Calculated properties

We ran WC on tetragonal Mg4CuGa in I422 (at 4 GPa) and found that its mean atomic volume is 17.7 Å3/atom.

When tetragonal Np2Pd2In in P4/mbm is calculated with hybrid DFT (HSE06) (remark: not the ground state), the mean atomic volume is 23.5 Å3/atom.

We ran DFT (r2SCAN) on monoclinic SbTeSe3 in P2_1/m and found that its mean atomic volume is 30.8 Å3/atom.

When Sr2ScO3F in P4/nmm is calculated with MS-PBEl, the mean atomic volume is 15.7 Å3/atom.

We ran LAK on tetragonal ScAsS in P4/nmm and found that its mean atomic volume is 18.7 Å3/atom.

We ran HSE12s on orthorhombic BaAgGa2 in Cmcm and found that its mean atomic volume is 25.8 Å3/atom.

When tetragonal ordered Si0.5Ge0.5 in P-4m2 (+1% biaxial strain in the (100) plane) is calculated with PET-OMat-S (machine-learned potential), the mean atomic volume is 22.3 Å3/atom.

We ran DFT (r2SCAN) on YNi2Zn in Pmma and found that its mean atomic volume is 15.9 Å3/atom.

We ran SCAN+rVV10 on orthorhombic C2N2Se in Cmce (at 8 GPa) and found that its mean atomic volume is 14.8 Å3/atom. Experiment gives C2N2Se (Pbca) at ambient pressure a volume of 20.38 Å³/atom (diffraction).

When orthorhombic ZrNiSi3 in Cmmm is calculated with HISS+SOC, the mean atomic volume is 14.6 Å3/atom.

We ran DFT (r2SCAN) on trigonal In4Al2NAs5 in P3m1 (at 3 GPa) and found that its mean atomic volume is 23.3 Å3/atom.

We ran EAM (force field) on cubic TaCu in Pm-3m and found that its mean atomic volume is 14.5 Å3/atom.

We ran optB88-vdW on trigonal HfMoSe4 in P-3m1 and found that its mean atomic volume is 23.7 Å3/atom.

We ran DFT-PBEsol on cubic lanthanum gallium oxide in Pm-3m and found that its mean atomic volume is 11.6 Å3/atom. Experiment gives LaGaO3 (Pnma) a volume of 11.74 Å³/atom (diffraction).

When monoclinic ordered PbS0.625Se0.375 in C2/m (C2/m order with 38% unlike pairs) is calculated with DFT (r2SCAN), the mean atomic volume is 27.7 Å3/atom.

When tetragonal Hf3VCo4 in P4/mmm (+2% biaxial strain in the (001) plane) is calculated with DFT-PBEsol, the mean atomic volume is 14.5 Å3/atom.

When trigonal Sn3NbS3Se5 in P3m1 is calculated with rev-vdW-DF2, the mean atomic volume is 24.0 Å3/atom.

When orthorhombic RuF2Br2 in Cmmm is calculated with r²SCAN+rVV10 (remark: not the ground state), the mean atomic volume is 19.6 Å3/atom.

When La2Pd4Al3Si in P-4m2 (+0.8% biaxial strain in the (100) plane) is calculated with PET-MAD-S 1.6 (machine-learned potential), the mean atomic volume is 19.4 Å3/atom.

We ran DFT-PBEsol on orthorhombic Sc3RhGaAl2SnGe in Imm2 and found that its mean atomic volume is 18.0 Å3/atom.

When tetragonal In3N2As in I-4m2 is calculated with hybrid DFT (HSE06), the mean atomic volume is 19.1 Å3/atom.

We ran rVV10 on TaWMo2S8 in P3m1 and found that its mean atomic volume is 18.9 Å3/atom.

We ran DFT-PBEsol on AgAlGeO4 in C2 and found that its mean atomic volume is 14.2 Å3/atom.

When B2 HfRu (+1.5% uniaxial strain along [111]) is calculated with LAK, the mean atomic volume is 17.5 Å3/atom. Experiment gives unstrained HfRu (Pm-3m) a volume of 16.90 Å³/atom (diffraction).